First-principles data

Compound & Space group & System & Functional & Remark & Result & expt. \\
\hline
Ca2MgHg3O6 & C2/m & - & PBEsol & - & mean interatomic distance between magnesium and its 6 nearest neighbouring atoms 2.141 Å; mean interatomic distance between calcium and its 6 nearest neighbouring atoms 2.336 Å & - \\
AuCu6Sn5 & No. 187 & substitutional Pt impurity at the Cu site (site 1 of 3), 1 out of 18 & LDA & doubtful: it includes the strain energy of another functional's geometry & substitution energy -1.19 eV & - \\
PtNi5Al6 & No. 123 & neutral Al-site vacancy (site 3 of 3), 48-atom supercell & r2SCAN & - & average outward movement of the atoms coordinating the defect site -0.037 Å; largest displacement magnitude among host-lattice atoms 0.063 Å & - \\
Mg2RhAu & Fm-3m & (110) surface, 6.7 Å film & r2SCAN & - & surface energy per unit area 1.25 J m⁻² & - \\
Mn3Fe6Co2Ni4 & No. 2 & - & r2SCAN & doubtful & mixing energy relative to MnFe2Co2 and MnFe2Ni2 in the R-3m structure 4.965 meV per atom & - \\
Ta5Fe (101) & No. 123 & 9.1 Å thick film & r2SCAN & - & average nearest-neighbor distance 2.676 Å; slab thickness between the outermost nuclei 7.875 Å; minimum interatomic distance 2.512 Å & - \\
Rb2MnF5 & No. 123 & neutral Mn-site vacancy, vs. pure elements, 32 atoms/cell & PBEsol & - & energy of formation 6.60 eV & - \\
V2AgO6 (100) & No. 2 & 3.5 Å thick film & HSE06 & doubtful & highest spin magnetic moment among all atomic sites 0.531 μ_B & - \\
Cs2KRhCl6 (110) & No. 225 & 14.9 Å thick film & PBEsol & - & CBM depth below vacuum 3.95 eV & - \\
Pd4Au3 & - & (001) surface slab, ≈10-Å-thick layer, film plane {110} in the underlying cubic frame, outermost Pd exchanged for Pt & r2SCAN & - & mean density of states in a window of roughly ±0.2 eV centred on EF 1.086 states/eV per atom & - \\
Au2AgIn (100) & No. 119 & 10.2 Å thick film & HSE06 & - & calculated electronic band gap 0.00 eV & - \\
NbGa11Se18 & No. 1 & - & AM05 & - & highest spin magnetic moment among all atomic sites 1.424 μ_B & - \\
BaCu2In & No. 166 & neutral Ba-site vacancy, 32-atom supercell & r2SCAN & - & largest displacement magnitude among host-lattice atoms 0.346 Å & - \\
W2Mo4RuIr & No. 47 & - & LDA & - & E_f -0.01 eV/atom & - \\
ordered Ga0.5Al0.5P (11-20) & No. 166 & 3.8 Å thick film & PBEsol & - & surface energy per unit area 0.83 J m⁻² & - \\
NiNbGe2 & No. 129 & neutral Ge-site vacancy (4-fold site), vs. pure elements, 32 atoms/cell & r2SCAN & doubtful & energy of formation 2.87 eV & - \\
MoSi2 & Pnma & (001) surface, 12.5 Å film & HSE06 & - & calculated electronic band gap 0.00 eV & - \\
RhPdNi2Ge2 & No. 99 & - & SCAN+rVV10 & - & mean density of states in a window of roughly ±0.4 eV centred on EF 0.441 states/eV per atom & - \\
MgLaZn2In & No. 119 & neutral La-on-In antisite, vs. pure elements, 25 atoms/cell & PET-MAD-S 1.6 (machine-learned potential) & - & energy of formation 1.88 eV & - \\
Na4MgGe2Se6 & No. 5 & substitutional Li impurity at the Na site (site 4 of 4), 1 out of 8 & GW (G0W0@HSE06) & - & calculated largest energy gap near the Fermi level 3.770 eV; calculated HOMO-LUMO energy gap ΔEHL 3.770 eV & undoped Na4MgGe2Se6 (C2): band gap = 2.53 eV \\
Pd6B & No. 15 & neutral B-site vacancy, 42-atom supercell & r2SCAN & - & average outward movement of the atoms coordinating the defect site -0.074 Å; largest displacement magnitude among host-lattice atoms 0.079 Å & - \\
ordered PtS1.5Se0.5 & No. 8 & isolated sheet, 2L & optB88-vdW & - & calculated Eg (direct) 1.252 eV & - \\
CoPTe & Pca21 & - & PBEsol & - & shear modulus (VRH average) 98.93 GPa; E_Hill 239.9 GPa; νH 0.212; longitudinal wave velocity of the polycrystalline aggregate 6.021 km/s; polycrystalline transverse sound velocity 3.638 km/s & - \\
CuZn2Al (100) & No. 139 & 7.5 Å thick film & r²SCAN+D4 & - & surface energy per unit area 1.43 J m⁻² & - \\
ordered Fr2MgSe1.5S0.5 & No. 8 & - & MS-PBEl & - & hole effective mass (harmonic mean over directions) 1.597 m0; mixing energy relative to Fr2MgS2 and Fr2MgSe2 in the Ibam structure 1.080 meV per atom & - \\
Sr2Sn3O8 & No. 12 & - & HSE06 & - & calculated electronic band gap 4.15 eV & - \\
Bi2Te3-type indium(III) telluride & - & - & r²SCAN+D3(BJ) & - & cell volume per atom 30.9 Å^3/atom & In2Te3 (F-43m): volume = 35.18 Å³/atom (diffraction) \\
cobalt(III) chloride (CoCl3) & No. 12 & isolated sheet, 2L & r²SCAN+rVV10 & - & energy of cleavage 0.25 J m⁻² & - \\
TlGeSbBr6 & P312 & neutral Li interstitial, 27-atom cell & r2SCAN & - & largest displacement magnitude among host-lattice atoms 0.346 Å & - \\
Hg3STe2 (100) & No. 44 & 11.2 Å thick film & vdW-DF-cx & - & CBM depth below vacuum 4.72 eV & - \\
Al5InAs6 & No. 157 & - & HSE06 & - & volumetric mass density 4.076 g/cc; average nearest-neighbor distance 2.471 Å; unit cell dimension a 7.025 Å; c lattice constant 6.666 Å; mean interatomic distance between indium and its 4 nearest neighbouring atoms 2.626 Å; mean interatomic distance between aluminum and its 4 nearest neighbouring atoms 2.464 Å & - \\
Ba2Pt3AuGa4 & No. 115 & neutral Pt-site vacancy (5-fold site), vs. pure elements, 30 atoms/cell & rMS-RPBEl & doubtful: it includes the strain energy of another functional's geometry & energy of formation 1.75 eV & - \\